Computed values

Q: What does r2SCAN give for Zn$_3$Cd$_2$S$_5$ (space group R3m)?
A: The average volume per atom is 22 Å³/atom.

Q: What does PET-MAD-S 1.6 (machine-learned potential) give for Ta$_3$ZrGe$_2$ (space group I4mm)?
A: The average volume per atom is 18 Å³/atom.

Q: What does r2SCAN give for LaSF (space group P6$_3$/mmc)?
A: The calculated minimum direct energy gap is 2.349 eV.
Experimentally, LaSF (P4/nmm) has an optical gap of 2.8 eV (at an unstated temperature).

Q: What does PBEsol give for MgNdCo2P2 (space group P-3m1)?
A: The calculated density is 6.583 g/cm3, the nearest-neighbor distance averaged over all atoms is 2.417 angstrom, the a-axis lattice constant is 3.938 angstrom, the unit-cell edge length c is 6.544 angstrom and the ⟨d$_{NN}$⟩ (Nd site, 14-fold coordination) is 3.143 angstrom.

Q: What does r2SCAN give for AlGa$_2$Ni$_2$ (space group P$\bar{3}$m1) (-1% biaxial strain in the (0001) plane) (remark: without LO-TO splitting)?
A: The highest phonon wavenumber at q = 0 (without LO–TO splitting) is 376 cm^-1.

Task: estimate the PBEsol result for Cd4ZnGa (space group P4/mmm).
Answer: DOS within ~0.2 eV of E$_F$ 0.321 states/eV per atom, free-carrier plasma energy averaged over all directions 8.823 eV, intraband plasma frequency ω$_p$ (E ∥ ab) 9.130 eV, c-axis Drude plasma frequency 8.175 eV, directionally averaged resistivity–mean free path product 8.738 10⁻¹⁶ Ω m² and basal-plane ρλ 8.370 10⁻¹⁶ Ω m²

Q: What does PET-MAD-S 1.6 (machine-learned potential) give for BiSrBaBr (space group R$\bar{3}$m)?
A: The compression modulus is 25 GPa.

Q: What does HSE06 give for TaAg2Al3 (space group P4mm)?
A: The calculated band gap E$_g$ is 0.0 eV.

Task: estimate the r2SCAN result for MoCs$_2$OCl$_5$ (space group I4mm).
Answer: harmonic mean of the directional hole effective masses 2.909 m_e and largest on-site spin moment 0.481 μ_B

Q: What does LDA give for IrNi$_2$Co$_9$ (space group P$\bar{6}$2m)?
A: The net spin moment is 1.3 μB per atom.

Task: estimate the WC result for Sc$_2$SrTe$_4$ (space group P2/m).
Answer: calculated band gap E$_g$ 0.2 eV

Q: What does MS-PBEl give for Al$_4$PAs$_3$ (space group R3m) (-1% biaxial strain in the (0001) plane)?
A: The calculated band gap E$_g$ is 1.7 eV.

Task: estimate the BEEF-vdW result for InGeSb$_2$ (space group R$\bar{3}$m) (remark: without LO-TO splitting).
Answer: highest phonon wavenumber at q = 0 (without LO–TO splitting) 112 cm^-1

Q: What does r2SCAN+SOC give for Cu2CdPbS2Se2 (space group C2) (+1.2% shear strain between [010] and [100])?
A: The calculated band gap E$_g$ is 0.0 eV.

Q: What does PBEsol give for Zn$_5$Mg$_2$Te$_7$ (space group R3m)?
A: The calculated band gap E$_g$ is 1.3 eV.

Q: What does r2SCAN give for SrMgCdH6 (space group P312)?
A: The electron effective mass m* is 0.48 m_e.

Task: estimate the r2SCAN result for VNbS$_5$ (space group Pnma).
Answer: softest optical mode frequency at q = 0 (negative if unstable) -242.1 cm^-1

Q: What does PBEsol+DMFT give for Mo3AsP2 (space group R32)?
A: The largest paramagnetic-state d-shell local moment at long times is 0.086 μ_B, the maximum short-time (τ = 0) d-shell moment is 1.729 μ_B and the mass enhancement m*/m is 1.101.

Q: What does PBEsol give for CuBaSbSe$_3$ (space group P2$_1$/m)?
A: The Debye temperature Θ$_D$ from the average sound velocity is 227.1 K.

Q: What does PBEsol give for orthorhombic tridymite (SiO$_2$) (space group C222$_1$)?
A: The static ε$_r$ is 4.
Experimentally, SiO2 (phase not stated) has a static permittivity of 3.9.

Q: What does r2SCAN give for ZrHfSc$_2$N$_2$O$_4$ (space group C2)?
A: The harmonic mean of the directional hole effective masses is 0.971 m_e.

Q: What does r2SCAN+rVV10 give for BeCd$_4$Se$_2$Te$_3$ (space group Imm2)?
A: The electron effective mass m* is 0.12 m_e.

Task: estimate the PBEsol result for Zn$_3$HgSTe$_3$ (space group Amm2).
Answer: softest optical mode frequency at q = 0 (negative if unstable) 27.71 cm^-1

Task: estimate the PET-OMat-S (machine-learned potential) result for ZnHg$_2$CdS$_4$ (space group Cm) (-1.5% uniaxial strain along [100]) (remark: without LO-TO splitting).
Answer: highest phonon wavenumber at q = 0 (without LO–TO splitting) 298 cm^-1